Computed values

Q: What does r2SCAN meta-GGA give for Ni4H in Pm-3m?
A: The ΔH_f is 0.04 eV/atom.

Task: estimate the r2SCAN meta-GGA result for trigonal Al2CrV3C2 in P3m1, No. 156 (nonmagnetic calculation).
Answer: shear modulus 140 GPa and Young modulus 338 GPa

Task: estimate the HSE06 hybrid DFT result for orthorhombic Y2Se2S in Pmmm, No. 47.
Answer: total magnetic moment per atom 0.00 Bohr magnetons per atom

Q: What does r2SCAN meta-GGA give for CaSm3Be in Pm-3m?
A: The average volume per atom is 33.7 Å3/atom.

Task: estimate the r2SCAN meta-GGA result for hexagonal Fe3Ti2Si in P63/mmc, No. 194 (nonmagnetic calculation).
Answer: average volume per atom 12.2 Å3/atom

Task: estimate the the learned potential PET-OMATPES result for CaU2N4 in P4/mmm.
Answer: E(lowest other structure found) − E(crystal) with both relaxed by an MLIP alone -431 meV/atom

Task: estimate the r2SCAN+U result for orthorhombic FeLi2CsF6 in Imm2, No. 44.
Answer: volumetric mass density 3.61 g/cm³ and decomposition energy ΔE_d (compound minus competing phases) 36 meV/atom

Q: What does r2SCAN meta-GGA give for triclinic Tl2PtC4N4 in P-1, No. 2?
A: The average volume per atom is 22.4 Å3/atom.
When Tl2PtC4N4 (P21/c) is measured, the volume is 19.66 Å³/atom (diffraction).

Q: What does r2SCAN+rVV10 give for tetragonal BiTh2 in P4/nmm, No. 129?
A: The bulk modulus B_0 is 78 GPa.

Task: estimate the r2SCAN meta-GGA result for triclinic AlCrO7As in P1, No. 1.
Answer: volumetric mass density 3.66 g/cm³ and crystal binding energy relative to isolated atoms 4.93 eV/atom

Q: What does r2SCAN+rVV10 give for hexagonal RbCsS in P-62m, No. 189?
A: The volumetric mass density is 3.83 g/cm³ and the crystal binding energy relative to isolated atoms is 2.83 eV/atom.

Q: What does r2SCAN+rVV10 give for orthorhombic PbRb4O3 in Pbca, No. 61?
A: The average volume per atom is 24.2 Å3/atom.
Measurements on it find a volume of 24.84 Å³/atom (diffraction).

Task: estimate the r2SCAN meta-GGA result for hexagonal Sn4Rh6Na in P-6m2, No. 187.
Answer: average volume per atom 18.1 Å3/atom

Q: What does r2SCAN meta-GGA give for cubic ScCsO2 in Fd-3m, No. 227?
A: The average volume per atom is 22.9 Å3/atom.

Task: estimate the r2SCAN+D3 result for triclinic PH2Cl3 in P1, No. 1.
Answer: calculated smallest valence-to-conduction band separation at the same k-point 2.47 eV

Q: What does HSE06 hybrid DFT give for Zr3N3SeCl in R-3m?
A: The calculated smallest valence-to-conduction band separation at the same k-point is 2.63 eV.

Q: What does r2SCAN+rVV10 give for rhombohedral Zn2Mg2NaSb3 in R-3m, No. 166?
A: The shear modulus is 23 GPa and the Young modulus is 56 GPa.

Task: estimate the HSE06 hybrid DFT result for trigonal Mn5MgTe8 in P-3m1, No. 164.
Answer: total magnetic moment per atom 0.36 Bohr magnetons per atom

Q: What does r2SCAN meta-GGA give for rhombohedral RhNi3La2 in R-3m, No. 166 (element: H)?
A: The average binding energy per inserted H atom is 0.27 eV.

Q: What does r2SCAN+U+V (U and V by linear response) give for monoclinic FeCoF6 in P2/m, No. 10 (element: Co)?
A: The largest atomic magnetic moment from r²SCAN+U+V is 4.07 Bohr magnetons.

Task: estimate the HSEsol result for defect chalcopyrite cadmium gallium telluride in I-4, No. 82.
Answer: ΔH_f -0.46 eV/atom

Task: estimate the r2SCAN+U result for trigonal manganese(II) fluoride (MnF2) in P-3m1, No. 164 (remark: the magnetic order is undecided).
Answer: total magnetic moment per atom 1.67 Bohr magnetons per atom

Q: What does r2SCAN meta-GGA give for cubic Ti4Fe3CaO12 in Im-3, No. 204?
A: The largest local moment is 3.36 Bohr magnetons, the magnetization is 0.00 T and the energy of the lowest non-ferromagnetic order relative to the ferromagnetic state is -3 meV per magnetic atom.
Experimentally, it has an ordered moment of 3.78 μB (for Fe, 1.5 K, neutron powder diffraction).

Q: What does r2SCAN meta-GGA give for Ti4MoSi3 in I4/mcm?
A: The volumetric mass density is 5.09 g/cm³, the decomposition energy ΔE_d (compound minus competing phases) is -9 meV/atom, the crystal binding energy relative to isolated atoms is 5.56 eV/atom and the D(E_F) is 0.73 per eV per atom.